DFT results

Compound & Symmetry & Case & Method & Remark & Result & expt. \\
\hline
CsBiZnTe$_3$ & Cmcm & neutral vacancy on the tellurium sublattice (V$_\text{Te}$) & r²SCAN+rVV10 & - & vacancy-induced Δμ$_{tot}$ 0.04 μB & - \\
MgBeSn$_2$P$_4$ & I$\bar{4}$ & gallium substituting for tin (Ga$_\text{Sn}$) & the study of a defect (r²SCAN, along one configuration coordinate) & - & defect Huang-Rhys factor S 8.5; width of the acceptor-related luminescence band at room temperature 0.30 eV & - \\
Hg$_2$Sn$_2$SbP$_3$ & C2 & - & r²SCAN+rVV10 & - & density ρ 6.51 g/cc; formation energy with respect to competing phases 71 meV per atom; cohesive energy (E$_{coh}$) 2.70 eV atom⁻¹; Fermi-level density of states 0.00 per eV per atom & - \\
Ru$_3$Al$_2$Ge & P$\bar{3}$m1 & - & r²SCAN & - & volume per atom 13.3 A^3/atom & - \\
Y$_2$RhSi$_2$ & C2/m & - & r²SCAN & - & volume per atom 19.6 A^3/atom & - \\
MoAs$_2$O$_6$ & Aea2 & - & r²SCAN+rVV10 & - & heat of formation -1.62 eV atom⁻¹ & - \\
Ba$_2$Lu(BO$_3$)$_2$Cl & P2$_1$/m & - & r²SCAN+rVV10 & - & B$_0$ 82 GPa & - \\
HfMoC$_2$ & R3m & temperature: 1600 & PET-MAD, by classical dynamics & - & average coefficient of linear thermal expansion between 300 K and 1600 K from MD simulations using a universal machine-learning potential 6.5 ppm/K & - \\
CuZn$_2$GaTe$_4$ & I$\bar{4}$ & spin polarisation off & r²SCAN & - & heat of formation -0.45 eV atom⁻¹ & - \\
CdAl$_5$ & P6/mmm & - & r²SCAN+rVV10 & - & volume per atom 18.9 A^3/atom & - \\
AgZnGaSe$_3$ & Cm & - & r²SCAN+rVV10 & - & B$_0$ 63 GPa & - \\
Sc$_6$O & R$\bar{3}$ & (11$\bar{2}$0) face & r²SCAN+rVV10 & - & electron work function 3.46 eV & - \\
TlCu$_7$Ga$_8$O$_{16}$ & P1 & - & r²SCAN & - & shear modulus 27 GPa; E-modulus 70 GPa & - \\
K$_3$Ni$_2$O$_4$ & Cmcm & - & r²SCAN+U & the magnetic order is undecided & maximum magnetic moment on an individual atom 0.76 μB; saturation magnetization 0.08 T; energy of the lowest non-ferromagnetic order relative to the ferromagnetic state 0.0 meV per magnetic atom & - \\
Ca$_3$MoO$_6$ & P2$_1$/c & (111) face & r²SCAN & - & ionisation energy 5.68 eV & - \\
CaCuIn$_3$ & Pnma & - & r²SCAN & - & heat of formation -0.34 eV atom⁻¹ & - \\
rhombohedral Al$_4$C$_3$ & - & - & the RPA on formation and cohesion (on r²SCAN's orbitals) & - & formation energy from exact exchange plus RPA correlation (EXX+RPA) -0.30 eV atom⁻¹; atomisation energy per atom within the random phase approximation (RPA) 5.19 eV atom⁻¹ & formation enthalpy = -0.309 eV/atom (298 K) \\
NaZnGe & P2$_1$/c & (10$\bar{1}$) face & r²SCAN & - & electron work function 3.50 eV & - \\
Cu3AlS4 & I-42m & - & HSE06 & - & calculated E$_{gap}$ 0.00 eV & - \\
NbIr$_{31}$ & Pm$\bar{3}$m & spin polarisation off & r²SCAN & - & volume per atom 14.3 A^3/atom & - \\
Ba$_2$CuO$_2$Cl & R$\bar{3}$m & - & an optimally tuned hybrid (PBE-based, with a spin-orbit correction) & - & excess of the minimum direct energy gap over E$_g$ as predicted by the optimally tuned hybrid 0.00 eV & - \\
Ti$_4$CO & Imma & - & r²SCAN & - & heat of formation -1.31 eV atom⁻¹ & - \\
ZnGeAsP & I2$_1$2$_1$2$_1$ & - & HSE06 & - & calculated smallest direct gap 1.74 eV & - \\
FeSi-type CrSi & - & - & r²SCAN & - & volume per atom 12.3 A^3/atom & volume = 12.33 Å³/atom (diffraction) \\